Simulation summary

## Cd₂Bi₂S₄IBr (Cm), +3.6% equibiaxial strain in (001)
DFT (PBEsol) results
average electron effective mass: 0.29 mₑ

## NaYCrO₄ (Pbcm)
r2SCAN meta-GGA results
largest single-site spin moment (m_max): 2.090 Bohr magnetons

## Ta₃NbWMo₃ (Cmm2), +0.5% equibiaxial strain in (001)
PET-OMAD-S (machine-learned potential) results
strain energy: 0.583 meV atom⁻¹
average in-plane stress (tensile positive): 1.180 GPa

## In₄TeSe₂S (P3m1)
PBE+D3(BJ) results
modulus of rigidity (Hill average): 14.52 GPa
Young's modulus (Voigt–Reuss–Hill average): 36.78 GPa
elastic constant C11: 59.54 GPa
elastic constant C12: 20.41 GPa
elastic constant C13: 13.51 GPa

## Al₅InWO₁₂ (P1)
DFT (PBEsol) results
remark: doubtful: it includes the strain energy of another functional's geometry
enthalpy of formation: -2.6 eV atom⁻¹

## GaAlPSb (R3m)
DFT (PBEsol) results
cell volume per atom: 24 Å³/atom

## V₂O₅ (P1̄)
AM05 results
computed E_gap: 1.9 eV
observed: V2O5 (Pmmn): band gap = 2.4 eV

## ordered ReS₀.₅Se₁.₅ (P3̄m1)
LDA+SOC results
computed E_gap: 0.0 eV

## Pb₂CaMoO₆ (Fm3̄m)
revTPSS results
enthalpy of formation: -1.8 eV atom⁻¹

## GaAlNP (Cm), +0.8% biaxial strain in the (001) plane
DFT (PBEsol) results
remark: doubtful: the gap is so narrow that the bands may be crossed or inverted
computed E_gap: 0.1 eV

## Sc₂GaN₃ (P6̄m2)
HSEsol results
computed direct gap Eg,dir: 1.918 eV

## La2CoNi7Zn2 (P-6m2), +2% biaxial strain in the (0001) plane
DFT (PBEsol) results
total magnetic moment per atom: 0.1 μB per atom

## MnGa₂SiO₆ (P6̄m2)
DFT (PBE) results
computed E_gap: 0.0 eV

## Ti₄CoAlN₂ (P6̄m2), under uniaxial strain of +3% in the [0001] direction
WC results
cell volume per atom: 12 Å³/atom

## CaSrHf₂O₆ (P4/mmm)
HSE06@PBE results
computed direct gap Eg,dir: 5.916 eV

## wurtzite CdSe (P6₃mc)
rVV10 results
cell volume per atom: 30 Å³/atom
observed: volume = 28.05 Å³/atom (diffraction)

## ordered Ge₁.₅Si₁.₅N₄ (Pm), (100)-plane biaxial strain: -1.5%, cell clamped out of plane
DFT (PBEsol) results
mean nearest-neighbor separation: 1.747 Å
shortest bond length from N to its first coordination sphere: 1.715 Å
largest N–ligand distance in the first coordination shell: 1.840 Å

## Ag₃Sb (Pmm2), sheared by +3% between the [001] and [010] axes
SCAN results
density of states within about 0.2 eV of the Fermi energy: 0.280 states/eV per atom
average vF: 9.635 10⁵ m/s

## InBPAs (P3m1), -0.8% equibiaxial strain in (101̄0)
PET-OMAD-S (machine-learned potential) results
cell volume per atom: 19 Å³/atom

## Y₃Sc₂InSb₆ (P3m1)
PET-OMAD-S (machine-learned potential) results
modulus of rigidity (Hill average): 26.68 GPa
Young's modulus (Voigt–Reuss–Hill average): 70.00 GPa
elastic constant C11: 96.76 GPa
elastic constant C12: 37.49 GPa
elastic constant C13: 51.09 GPa
elastic constant C33: 85.70 GPa

## karrooite (MgTi₂O₅) (Cmcm), pressure: 3 GPa
LDA+U results
computed direct gap Eg,dir: 3.488 eV
observed: MgTi2O5 (pseudobrookite, Cmcm) at ambient pressure: band gap = 3.4 eV

## cubic HfO2 (Fm-3m)
PW91 results
computed direct gap Eg,dir: 3.760 eV
observed: HfO2 (monoclinic, P21/c): smallest direct gap = 5.61 eV (powder, 300 K, diffuse reflectance)

## BiTeCl, sheet, uniaxial strain εxx = +0.8%, x ∥ shortest lattice vector
SevenNet-0 (machine-learned potential) results
remark: without LO-TO splitting
highest phonon wavenumber at q = 0 (without LO–TO splitting): 172 1/cm

## Sc₂GaAlS₆ (R3), under uniaxial strain of -1% in the [0001] direction
PET-OMAD-S+D3(BJ) (machine-learned potential) results
cell volume per atom: 19 Å³/atom

## Pb₂CrSe₂Te (P3m1)
DFT (PBEsol) results
cell volume per atom: 26 Å³/atom

## ordered InP₀.₇₅As₀.₂₅ (R3m), sheared by +2.25% between the [11̄00] and [0001] axes
PBE+D3 results
computed E_gap: 0.4 eV

## ordered Ta₀.₅Nb₀.₅P (Pmc2₁)
DFT (PBE) results
ρ_calc: 7.588 g/cm3
mean nearest-neighbor separation: 2.430 Å
length of lattice vector a: 3.424 Å
b lattice parameter: 6.519 Å
c-axis lattice parameter: 6.584 Å
average nearest-neighbor distance at the 4-coordinate P site: 2.487 Å

## Hf₂VSe₆, sheet
DFT (PBEsol) results
total magnetic moment per atom: 0.1 μB per atom

## Cu
PET-OMat-S (machine-learned potential) results
incompressibility: 145 GPa
observed: bulk modulus = 140 GPa (293 K, soft)

## Cd4Hg2SeS5 (P3m1), +4.5% biaxial strain in the (11-20) plane, other dimensions held
HSEsol results
computed direct gap Eg,dir: 0.737 eV

## Lu₄CoNi₂Ge₁₂ (Pmm2)
DFT (PBE) results
enthalpy of formation: -0.5 eV atom⁻¹

## RuCoAl₂ (Fm3̄m)
PET-MAD-S 1.6 (machine-learned potential) results
incompressibility: 199 GPa